Simulation summary

BaTl2 (Imma); r²SCAN (remark: without LO-TO splitting); maximum zone-center phonon frequency (no LO-TO splitting) 99 cm-1
trigonal Ta<sub>2</sub>Fe (P-3m1), at 2.5 GPa; SevenNet-l3i5 (machine-learned potential) (remark: without LO-TO splitting); maximum zone-center phonon frequency (no LO-TO splitting) 251 cm-1
tetragonal SnSi<sub>5</sub>C<sub>6</sub> (P-4m2); r²SCAN (remark: without LO-TO splitting); maximum zone-center phonon frequency (no LO-TO splitting) 914 cm-1
In2AlGaS4 (I-42m); HSE (remark: without LO-TO splitting); maximum zone-center phonon frequency (no LO-TO splitting) 483 cm-1
3R-WS2 (R3m), +4.5% shear strain between [11-20] and [0001]; GFN1-xTB (tight binding) (remark: doubtful: it relaxed to a cell whose proportions differ from the given one's by over 8%; without LO-TO splitting); maximum zone-center phonon frequency (no LO-TO splitting) 445 cm-1; vs measured: WS2 (P63/mmc): highest zone-centre phonon = 438 cm⁻¹ (at 300 K, by infrared reflectance, on a pressed pellet)
AcHgO6I (P312), +2% biaxial strain in the (10-10) plane; r²SCAN (remark: without LO-TO splitting); maximum zone-center phonon frequency (no LO-TO splitting) 698 cm-1
orthorhombic Sc<sub>2</sub>InAlN<sub>4</sub> (Cmmm); GGA-PBEsol (remark: without LO-TO splitting); maximum zone-center phonon frequency (no LO-TO splitting) 656 cm-1
tetragonal NaLiSeO<sub>4</sub> (I-4); PBEsol+D3 (remark: without LO-TO splitting); maximum zone-center phonon frequency (no LO-TO splitting) 855 cm-1
tetragonal TiRh<sub>2</sub>Zn (P4/mmm); GGA-PBEsol (remark: without LO-TO splitting); maximum zone-center phonon frequency (no LO-TO splitting) 291 cm-1
tetragonal InAl<sub>4</sub>P<sub>5</sub> (I-4); r²SCAN (remark: without LO-TO splitting); maximum zone-center phonon frequency (no LO-TO splitting) 441 cm-1
rhombohedral Mg<sub>2</sub>CdZnSe<sub>4</sub> (R3m), on the lattice of Mg2CdZnS4; HSE (remark: without LO-TO splitting); maximum zone-center phonon frequency (no LO-TO splitting) 383 cm-1
AlN (Fm-3m), -2% biaxial strain in the (110) plane; r²SCAN (remark: without LO-TO splitting); maximum zone-center phonon frequency (no LO-TO splitting) 559 cm-1; vs measured: AlN (F-43m): highest zone-centre phonon = 646 cm⁻¹ (film, infrared spectroscopic ellipsometry)
ThCr2Si2-type LaNi<sub>2</sub>As<sub>2</sub>, -0.75% biaxial strain in the (001) plane; PET-MAD-S 1.6 (machine-learned potential) (remark: without LO-TO splitting); maximum zone-center phonon frequency (no LO-TO splitting) 239 cm-1
monoclinic Rb<sub>2</sub>PbCd<sub>2</sub>Te<sub>4</sub> (C2/m); HISS (remark: without LO-TO splitting); maximum zone-center phonon frequency (no LO-TO splitting) 166 cm-1
tetragonal CuIn<sub>4</sub>AlSe<sub>8</sub> (P-42m); PET-OMat-S (machine-learned potential) (remark: without LO-TO splitting); maximum zone-center phonon frequency (no LO-TO splitting) 350 cm-1
Hf3Zr2SSe9 (P3m1); r²SCAN+rVV10 (remark: without LO-TO splitting); maximum zone-center phonon frequency (no LO-TO splitting) 303 cm-1
trigonal InSiTe<sub>3</sub> (P-31m), -2.4% uniaxial strain along [1-100], other dimensions held; rVV10 (remark: without LO-TO splitting); maximum zone-center phonon frequency (no LO-TO splitting) 458 cm-1
tetragonal GdTeSe<sub>2</sub>O (P4/nmm); SevenNet-l3i5 (machine-learned potential) (remark: without LO-TO splitting); maximum zone-center phonon frequency (no LO-TO splitting) 432 cm-1
orthorhombic Ge<sub>2</sub>As<sub>2</sub>O (Cmc2<sub>1</sub>); GGA-PBEsol (remark: without LO-TO splitting); maximum zone-center phonon frequency (no LO-TO splitting) 627 cm-1
orthorhombic WRuIrCo (Pmmm); HSE (remark: without LO-TO splitting); maximum zone-center phonon frequency (no LO-TO splitting) 244 cm-1
cubic Rh<sub>3</sub>In (Pm-3m); HISS (remark: without LO-TO splitting); maximum zone-center phonon frequency (no LO-TO splitting) 233 cm-1
cubic Ru<sub>3</sub>Pt (Pm-3m), on the lattice of Fe3Pt; MACE-MPA-0 (machine-learned potential) (remark: without LO-TO splitting); maximum zone-center phonon frequency (no LO-TO splitting) 223 cm-1
Na3AuTe2 (R-3c); r²SCAN (remark: without LO-TO splitting); maximum zone-center phonon frequency (no LO-TO splitting) 198 cm-1
cubic Ba<sub>2</sub>InPO<sub>6</sub> (Fm-3m), on the lattice of Ba2InSbO6; r²SCAN (remark: without LO-TO splitting); maximum zone-center phonon frequency (no LO-TO splitting) 589 cm-1